| Formula | Symmetry | System | Theory | Remark | Result | experiment |
|---|---|---|---|---|---|---|
| BiZn3O3F5 | P21/m | - | r²SCAN+rVV10 | - | E<sub>f</sub> -2.03 eV/atom | - |
| EuZrSi<sub>2</sub>O<sub>7</sub>(010) surface | C2, #5 | - | r2SCAN | may be polar | surface energy γ 1.26 J m-2 | - |
| calcium thiosilicate (Ca<sub>2</sub>SiS<sub>4</sub>) | P2<sub>1</sub>, #4 | - | an estimate of Ce³⁺'s light (PBEsol ΔSCF and a learned potential's force constants, scaled to measurement) | - | estimated Ce³⁺ 5d→4f emission energy 2.57 eV | - |
| Zr<sub>2</sub>IrAl<sub>3</sub> | R-3m, #166 | - | r2SCAN | - | volumetric mass density 7.41 g cm⁻³; energy relative to competing phases 20 meV atom⁻¹; cohesion energy 5.71 eV/atom; Fermi-level density of states 0.51 per eV per atom | - |
| Bi<sub>7</sub>RuO<sub>8</sub>(NO<sub>3</sub>)<sub>8</sub> | P2, #3 | - | r²SCAN+rVV10 | - | volume 12.1 Å3/atom | - |
| Na<sub>8</sub>CdSb<sub>2</sub>O<sub>10</sub>(010) surface | P-1, #2 | - | r2SCAN | - | surface energy γ 0.46 J m-2 | - |
| KBa<sub>2</sub>LaPd<sub>4</sub> | P2<sub>1</sub>/m, #11 | - | r2SCAN | - | incompressibility 26 GPa | - |
| GdMg<sub>11</sub>FeSi<sub>11</sub>O<sub>36</sub> | Pm, #6 | - | r2SCAN | - | shear modulus 105 GPa; Young modulus 270 GPa | - |
| BaRh8Ga6Bi2 | P4/nmm | - | r2SCAN | - | elongation ratio of the Wulff shape 1; particle flatness (Wulff model) 2.55; fractional area of the dominant set of symmetry-equivalent faces on the Wulff polyhedron 51 %; surface energy weighted by Wulff facet area fractions 0.76 J m-2; E<sub>f</sub> of a 5 nm nanoparticle -0.538 eV/atom | - |
| NdYAl<sub>2</sub>O<sub>6</sub> | P2<sub>1</sub>/m, #11 | - | r2SCAN | - | ε<sub>s</sub> 19.0 | - |
| Cs<sub>3</sub>(CO<sub>3</sub>)Cl | R-3c, #167 | - | r²SCAN+rVV10 | - | magnetization M 0.00 Bohr magnetons per atom | - |
| In<sub>5</sub>SbAs<sub>2</sub>P<sub>2</sub>(30-2) surface | C2, #5 | - | r²SCAN+rVV10 | - | ionization energy 5.12 eV | - |
| AgIrS<sub>2</sub> | P2<sub>1</sub>/m, #11 | - | r²SCANh | - | magnetization M 0.00 Bohr magnetons per atom | - |
| NiPa<sub>2</sub>O<sub>6</sub> | P321, #150 | - | r²SCAN+U | - | incompressibility 125 GPa | - |
| Ga<sub>2</sub>SbP | I-42d, #122 | - | r²SCAN+rVV10 | - | elongation ratio of the Wulff shape 1.04; particle flatness (Wulff model) 1; fractional area of the dominant set of symmetry-equivalent faces on the Wulff polyhedron 54 %; surface energy weighted by Wulff facet area fractions 0.84 J m-2; E<sub>f</sub> of a 5 nm nanoparticle -0.166 eV/atom; sphericity of the Wulff shape 0.94 | - |
| NaAgAl<sub>2</sub>F<sub>8</sub> | P2<sub>1</sub>/m, #11 | - | HSE06 | - | theoretical direct band gap 5.24 eV; theoretical band gap including spin-orbit coupling 5.17 eV; volumetric mass density 3.77 g cm⁻³; energy relative to competing phases 2 meV atom⁻¹ | - |
| wurtzite ZnO | P63mc | - | r²SCAN+rVV10 | - | E<sub>f</sub> -1.66 eV/atom | formation enthalpy = -348.3 kJ/mol (zincite, 298 K) |
| AgCdZnAlS<sub>4</sub> | I-4, #82 | Ag-site Pd | r²SCAN+rVV10, against HSE06's band edges | - | E<sub>C</sub> − E<sub>D</sub> 2.05 eV; acceptor level above the VBM 1.96 eV; deepest defect energy level (above the VBM or below the CBM, whichever is closer) 0.86 eV; E<sub>peak</sub> of the acceptor emission 1.53 eV; classical energy barrier to non-radiative capture at the defect 1.38 eV | - |
| W<sub>5</sub>Re<sub>2</sub>C<sub>7</sub> | C2, #5 | - | r2SCAN | - | magnetization M 0.00 Bohr magnetons per atom | - |
| TlPO4 | Pnma | - | HSE06 | - | theoretical band-gap energy 2.85 eV | - |
| BaNb<sub>2</sub>O<sub>4</sub> | P6<sub>3</sub>/mmc, #194 | - | HSE06 | - | theoretical direct band gap 1.24 eV; theoretical band gap including spin-orbit coupling 1.25 eV | - |
| Mg<sub>2</sub>Ni<sub>3</sub>Ge | R-3m, #166 | - | r2SCAN | - | shear modulus 74 GPa; Young modulus 187 GPa | - |
| Ac2SiO4Te | Pbcm | - | r²SCAN+rVV10 | - | incompressibility 105 GPa | - |
| Li<sub>10</sub>BaLa<sub>4</sub>Al<sub>4</sub>SiO<sub>20</sub> | Cm, #8 | - | HSE06 | - | E<sub>f</sub> -2.82 eV/atom | - |
| Zr<sub>4</sub>CoNi<sub>3</sub>Ge<sub>4</sub>(100) surface | P-43m, #215 | - | r2SCAN | - | surface energy γ 1.92 J m-2 | - |
| BiBeB<sub>3</sub>O<sub>7</sub>(210) surface | Pc, #7 | - | r2SCAN | - | surface energy γ 1.10 J m-2 | - |
| Pt<sub>2</sub>NiAl | I4/mmm, #139 | - | r2SCAN | the magnetic order is undecided | maximum on-site magnetic moment 0.81 μB; saturation magnetization 0.21 T; magnitude of the spin polarisation of the Fermi-level density of states 77 % | - |
| Zr2Fe2GeSi | Pmma | - | r2SCAN | - | magnetization M 0.82 Bohr magnetons per atom | - |
| AlTiGeO<sub>4</sub>(AsO<sub>4</sub>) | P3<sub>1</sub>, #144 | - | HSE06 | - | volume 15.1 Å3/atom | - |
| CsW<sub>9</sub>N<sub>12</sub> | P-62m, #189 | - | r2SCAN | - | magnetization M 0.00 Bohr magnetons per atom | - |
| HfSn<sub>3</sub>O<sub>8</sub> | P2/c, #13 | - | the study of doping limits (r²SCAN, against HSE06's band edges) | - | Fermi-level limit for hole doping, measured upward from the top of the valence band 0.92 eV; n-type doping limit below the conduction band minimum -1.26 eV | - |
| Y<sub>3</sub>Cu<sub>6</sub>Sn<sub>5</sub>(011) surface | Immm, #71 | - | RPBE | - | H adsorption energy (RPBE) -0.37 eV; energy of adsorption of CO (GGA-RPBE) -0.77 eV; energy of adsorption of H minus that of CO using the Hammer–Hansen–Nørskov revised PBE (RPBE) functional 0.40 eV | - |